Calculated properties

3R-tantalum disulfide, -1% strain applied along the [11̄00] axis by r2SCAN+D3(BJ) -> atomic volume 19.3 Å^3/atom [observed: unstrained TaS2 (Fmm2): volume = 35.06 Å³/atom (diffraction)]
Fr3HF2 (P-3m1) by HSEsol -> calculated minimum vertical band gap 3.913 eV, Voigt–Reuss–Hill shear modulus 9.33 GPa, E_VRH 24.02 GPa, elastic tensor component C11 30.30 GPa, elastic tensor component C12 11.59 GPa, elastic tensor component C13 14.20 GPa
SnO (Pca21), +3% uniaxial strain along [100] by SCAN+rVV10 -> atomic volume 19.3 Å^3/atom [observed: unstrained SnO (P4/nmm): volume = 18.13 Å³/atom (296 K, diffraction)]
GaAl4PAs4 (Imm2), on the lattice of InAl4PAs4 by MACE-MPA-0 (machine-learned potential) -> bulk elastic modulus 66 GPa